Calculated properties

Within Tersoff (force field), wurtzite gallium nitride (uniaxial [11-20] strain of +0.5%) is found to have an energy relative to the unstrained cell of 0.231 meV/atom and a uniaxial stress, positive in tension of 1.315 GPa.
Within DFT (PBEsol), NbTaAg2O6 (space group R3, rhombohedral) (biaxially strained by +3% in the (0001) plane) is found to have a lattice constant a of 5.643 Å, a lattice constant c of 13.39 Å, a density of 7.899 g/cm³, a mean distance to the nearest neighbour of 2.030 Å, a shortest distance from Ag to its first shell of neighbours of 2.469 Å and a longest distance from Ag to its first shell of neighbours of 2.481 Å.
SnGeSe4 (space group Cmmm, orthorhombic) was studied in DFT (PBE), where its energy of formation equals -0.03 eV/atom.
CrLaGe3 (space group P6_3/mmc, hexagonal) (uniaxial [11-20] strain of -3%) was studied in DFT (PBE), where its volume equals 18.9 Å³/atom. Experimentally, unstrained CrLaGe3 (P63/mmc) has a volume of 19.20 Å³/atom (295 K, diffraction).
Ti3HfCN (space group Amm2, orthorhombic) (uniaxial [100] strain of -1%) was studied in DFT (PBE), where its calculated band gap equals 0.00 eV.
wurtzite SiGe (space group P6_3mc, hexagonal) (biaxially strained by +1% in the (0001) plane) was studied in GFN1-xTB (tight binding) (remark: without LO-TO splitting), where its top optical phonon equals 325 cm-1. Measurements on Si0.5Ge0.5 (diamond-type random alloy, Fd-3m) find a highest zone-centre phonon of 490 cm⁻¹ (film, 300 K, Raman scattering).
V3TaO8 (space group Cmmm, orthorhombic) (biaxially strained by -1.6% in the (100) plane) was studied in DFT (PBEsol), where its lattice constant a equals 6.526 Å, its lattice constant b equals 6.418 Å, its lattice constant c equals 5.707 Å, its density equals 6.416 g/cm³, its mean distance to the nearest neighbour equals 1.915 Å and its shortest distance from Ta to its first shell of neighbours equals 1.965 Å.
Within r2SCAN meta-GGA, a sheet of WSeTe (+1.2% biaxial strain in its plane) is found to have an electron affinity of 3.81 eV.
Within DFT (PBE), a sheet of SnS is found to have a mean electron mass of 0.94 m_e.
rutile TiO2 (space group P42/mnm) was studied in DFT (PBEsol), where its shear modulus (Hill average) equals 112.0 GPa, its Young's modulus (Hill average) equals 288.8 GPa, its energy relative to the C2/m structure equals 19.61 meV/atom and its Poisson's ratio (Hill average) equals 0.289. When it is measured, the shear modulus is 111 GPa (rutile), the Young's modulus is 283 GPa (rutile, ceramic) and the Poisson's ratio is 0.28 (rutile).
Within HSE06@PBE, NbLi3S4 (space group P-43m, cubic) (biaxially strained by +1.5% in the (001) plane) is found to have a calculated smallest direct gap of 4.346 eV.
Within DFT (PBE), Al2YLaO6 (space group R32, rhombohedral) (biaxially strained by -2% in the (0001) plane) is found to have a mean electron mass of 1.16 m_e.
Within DFT (PBE), Al3PdLa (space group I4mm, tetragonal) is found to have a density of states within about 0.2 eV of the Fermi level of 0.500 states/eV per atom, a shear modulus (Hill average) of 41.72 GPa, a Young's modulus (Hill average) of 107.6 GPa, an elastic constant C11 of 136.2 GPa, an elastic constant C12 of 45.44 GPa and an elastic constant C13 of 67.59 GPa.
Within EAM (force field), Cu2Ni2Co (space group R3m, rhombohedral) (biaxially strained by -1.5% in the (0001) plane) is found to have an energy relative to the unstrained cell of 5.827 meV/atom and a mean in-plane stress, positive in tension of -5.751 GPa.
NiCoSi4 (space group R-3m, rhombohedral) (uniaxial [11-20] strain of +0.75%) was studied in optB88-vdW, where its density of states at the Fermi level equals 0.201 states/eV per atom.
Within revTPSS, Al3Cu2Pt (space group Fmm2, orthorhombic) is found to have a density of states within about 0.2 eV of the Fermi level of 0.344 states/eV per atom.